With r2SCAN, we obtain for Ta3In (P4/mmm) a lattice constant a of 3.432 Å, a lattice constant c of 6.353 Å, a density of 14.59 g/cm³, a mean distance to the nearest neighbour of 2.868 Å and a shortest distance from In to another atom of 2.971 Å. With r2SCAN, we obtain for CdMg2Te3 (Cmc21) a lattice constant a of 13.78 Å, a lattice constant b of 7.953 Å, a lattice constant c of 7.511 Å, a density of 4.390 g/cm³, a mean distance to the nearest neighbour of 2.804 Å and a mean distance from Te to its 4 nearest neighbours of 2.814 Å. Calculations on AgGa6La (P4/mmm) with r2SCAN yield a lattice constant a of 4.542 Å, a lattice constant c of 7.663 Å, a density of 6.986 g/cm³ and a mean distance to the nearest neighbour of 2.660 Å. Calculations on RbZn2BO3Cl2 (R32) (at 6 GPa) with r2SCAN yield a lattice constant a of 4.996 Å, a lattice constant c of 22.25 Å, a density of 3.582 g/cm³, a mean distance to the nearest neighbour of 1.858 Å, a shortest distance from O to its first shell of neighbours of 1.368 Å and a longest distance from O to its first shell of neighbours of 1.368 Å. In experiments on RbZn2BO3Cl2 (R32) at ambient pressure, a = 4.961, c = 27.221 Å (single crystal, 293 K, single-crystal X-ray diffraction). Calculations on Al3As2N (I-4m2) (+1.5% uniaxial deformation along [110]) with r2SCAN yield a lattice constant a of 3.750 Å, a lattice constant c of 15.19 Å, a density of 3.806 g/cm³, a mean distance to the nearest neighbour of 2.219 Å, a shortest distance from Al to its first shell of neighbours of 2.045 Å and a longest distance from Al to its first shell of neighbours of 2.393 Å. Calculations on La2O (P4/mmm) with PBEsol yield a lattice constant a of 3.613 Å, a lattice constant c of 5.062 Å, a density of 7.383 g/cm³ and a mean distance to the nearest neighbour of 2.539 Å. With r2SCAN, we obtain for GeO4Sn (I-4m2) (ε_biax = -1% in the (001) plane) a lattice constant a of 3.825 Å, a lattice constant c of 9.793 Å, a density of 5.918 g/cm³, a mean distance to the nearest neighbour of 1.917 Å, a shortest distance from O to its first shell of neighbours of 1.872 Å and a longest distance from O to its first shell of neighbours of 2.105 Å. Calculations on Hf2ZnN (P63/mmc) (at 6 GPa) with r2SCAN yield a lattice constant a of 3.186 Å, a lattice constant c of 13.63 Å, a density of 12.10 g/cm³, a mean distance to the nearest neighbour of 2.373 Å, a shortest distance from Zn to its first shell of neighbours of 2.846 Å and a longest distance from Zn to its first shell of neighbours of 3.186 Å. Calculations on AlAs2In2N (I-4m2) with r2SCAN yield a lattice constant a of 3.962 Å, a lattice constant c of 16.66 Å, a density of 5.342 g/cm³, a mean distance to the nearest neighbour of 2.345 Å, a shortest distance from N to its first shell of neighbours of 2.259 Å and a longest distance from N to its first shell of neighbours of 2.259 Å. With r2SCAN, we obtain for wurtzite BeSe (P63mc) a lattice constant a of 3.643 Å, a lattice constant c of 6.010 Å, a density of 4.230 g/cm³, a mean distance to the nearest neighbour of 2.236 Å and a mean distance from Be to its 4 nearest neighbours of 2.239 Å. In experiments on BeSe (sphalerite, F-43m), the density is 4.315 g/cm³. Calculations on BaRh2Sb2 (I4/mmm) with PBEsol yield a lattice constant a of 4.230 Å, a lattice constant c of 13.41 Å, a density of 8.123 g/cm³ and a mean distance to the nearest neighbour of 2.773 Å. With r2SCAN, we obtain for Mo3N2W (Pmm2) (-1% uniaxial deformation along [001]) a lattice constant a of 2.887 Å, a lattice constant b of 4.198 Å, a lattice constant c of 5.904 Å, a density of 11.60 g/cm³, a mean distance to the nearest neighbour of 2.118 Å and a shortest distance from N to its first shell of neighbours of 2.114 Å. With r2SCAN, we obtain for CdPb2S5Sn2 (R-3m) (ε_biax = -0.75% in the (0001) plane) a lattice constant a of 4.083 Å, a lattice constant c of 50.57 Å, a density of 6.309 g/cm³, a mean distance to the nearest neighbour of 2.877 Å, a shortest distance from Sn to its first shell of neighbours of 2.891 Å and a longest distance from Sn to its first shell of neighbours of 2.906 Å. With PBEsol, we obtain for GdIr2Si2 (I4/mmm) (+1% biaxial strain in the (001) plane) a lattice constant a of 4.085 Å, a lattice constant c of 9.896 Å, a density of 12.03 g/cm³, a mean distance to the nearest neighbour of 2.547 Å, a shortest distance from Si to its first shell of neighbours of 2.401 Å and a longest distance from Si to its first shell of neighbours of 2.424 Å. Experiment gives unstrained GdIr2Si2 (I4/mmm) a = 4.06, c = 9.93 Å (X-ray diffraction). Calculations on Br4KPdRb (Pmmm) (at p = 6 GPa) with HSE06 yield a lattice constant a of 4.002 Å, a lattice constant b of 6.963 Å, a lattice constant c of 7.071 Å, a density of 4.640 g/cm³, a mean distance to the nearest neighbour of 2.642 Å and a shortest distance from K to its first shell of neighbours of 3.150 Å. Calculations on Ca4PbTe5 (I4/mmm) (at p = 1 GPa) with r2SCAN yield a lattice constant a of 4.502 Å, a lattice constant c of 31.86 Å, a density of 5.170 g/cm³, a mean distance to the nearest neighbour of 3.167 Å, a shortest distance from Te to its first shell of neighbours of 3.156 Å and a longest distance from Te to its first shell of neighbours of 3.233 Å.